DFT results

GGA-PBE gives the (001) surface of ZrTi4N5 (I4/m) (4.3 Å film) a work function of 2.53 eV. GGA-PBE predicts that Ga substituting for Sn in SnSi2O6 (C2) (1 in 4) has a net spin moment of the cell of 1 μB and a largest spin moment on one atom of 0.132 μB. GGA-PBE predicts that a (010)-oriented surface of monoclinic CdZn₂SSe₂ (Cm, monoclinic) (8.1 Å thick film) has an ionization energy of 5.80 eV. PET-OMAD-S (machine-learned potential) predicts that GaAl5As6 (Pmm2) has a formation energy of -0.41 eV/atom. r2SCAN meta-GGA predicts that the (100) surface of TaNb4Ru5 (C2/m) (19.9 Å film) has a mean distance to the nearest neighbour of 2.610 Å, a distance between the film's outermost nuclei of 18.40 Å and a shortest distance between two atoms of 2.510 Å. GGA-PBE predicts that rhombohedral Sb (remark: doubtful: the k-mesh, or the interpolation on it, may be too coarse) has a density of states within about 0.4 eV of the Fermi level of 0.183 states/eV per atom. HSE06 hybrid DFT gives a (100)-oriented surface of monoclinic Pb₆S₃SeTe₂ (C2/m, monoclinic) (19.8 Å thick film) a computed band gap of 0.97 eV. DFT-LDA gives a (100)-oriented surface of monoclinic Hf₄AgCu (C2/m, monoclinic) (22.7 Å thick film) a work function of 3.56 eV. PBE+D3(BJ) gives a neutral S-on-Sn antisite in HfSnS2Se2 (P2/m) (24-atom cell) a computed widest gap near the Fermi level of 0.297 eV and a computed gap between filled and empty levels of 0.297 eV. GGA-PBE gives a (010)-oriented surface of orthorhombic ZrGeO₄ (Cmmm, orthorhombic) (10.0 Å thick film) an ionization energy of 7.00 eV. GGA-PBEsol predicts that a (110)-oriented surface of zinc-blende GaP (F4̄3m, cubic) (7.7 Å thick film) has an ionization energy of 5.37 eV. When it is measured, the ionisation energy is 6.01 eV ((110) face). GGA-PBEsol predicts that a (110)-oriented surface of anatase (TiO₂) (5.3 Å thick film) has an ionization energy of 7.27 eV. Experiment gives TiO2 (anatase, I41/amd) an ionisation energy of 7.3 eV (valence band maximum relative to vacuum). revPBE+D3 gives a (112̄0)-oriented surface of hexagonal KMgAs (P6₃mc, hexagonal) (8.9 Å thick film) an ionization energy of 2.16 eV. PBE+D3(BJ) gives a free-standing 2D crystal of monoclinic LiGaCl₄ (C2/m, monoclinic) (layer count 2) an electron affinity of 4.47 eV. rev-vdW-DF2 predicts that monoclinic HfTiSi₄ (C2/m, monoclinic) has a density of states within about 0.4 eV of the Fermi level of 0.274 states/eV per atom. PET-OMat-S (machine-learned potential) gives cubic Ga₄SbAs₃ (P4̄3m, cubic) a Vickers hardness (empirical estimate) of 5.305 GPa, a longitudinal speed of sound in a polycrystal of 4.441 km/s, a transverse speed of sound in a polycrystal of 2.619 km/s and an elastic Debye temperature of 294.1 K.